Computed values

When Ti3WSi8 (space group Amm2, no. 38) is calculated with PET-OMat-S (machine-learned potential), the volume is 14 Å³/atom.

We ran GGA-PBE on Ni4AuCuSn2 (space group R-3m, no. 166) (-3.6% biaxial strain in the (10-10) plane) and found that its density of states within about 0.2 eV of the Fermi level is 0.614 states/eV per atom, its energy relative to the unstrained cell is 13.64 meV/atom and its mean in-plane stress, positive in tension is -4.456 GPa.

We ran DFT-LDA on LiMoPO5 (space group Pnma, no. 62) and found that its density of states within about 0.4 eV of the Fermi level is 0.272 states/eV per atom, its spin polarisation near the Fermi level is 11.58 % and its largest spin moment on one atom is 0.758 μB.

When ordered Sn0.875Si0.125 (space group Cm, no. 8) (-1.5% biaxial strain in the (001) plane) is calculated with PET-MAD-S 1.6 (machine-learned potential), the energy relative to the unstrained cell is 3.695 meV/atom and the mean in-plane stress, positive in tension is -1.211 GPa.

We ran PET-OMat-S (machine-learned potential) on Ag4InBi (space group R3, no. 146) (remark: without LO-TO splitting) and found that its highest zone-center phonon is 204 cm-1.

When rock-salt lanthanum monosulfide (space group Fm-3m, no. 225) (-1% biaxial strain in the (001) plane) is calculated with GGA-PBE, the volume is 25 Å³/atom. Experiment gives unstrained LaS (Fm-3m) a volume of 25.08 Å³/atom (diffraction).

We ran GW (G₀W₀@PBE) on HfZrO4 (space group P-4m2) and found that its calculated smallest direct gap is 5.917 eV.

When Hf4N3 (space group I4/mmm, no. 139) (+0.75% uniaxial strain along [001]) is calculated with GGA-PBEsol, the density of states within about 0.2 eV of the Fermi level is 0.421 states/eV per atom, the energy relative to the unstrained cell is 0.714 meV/atom and the uniaxial stress, positive in tension is 2.691 GPa.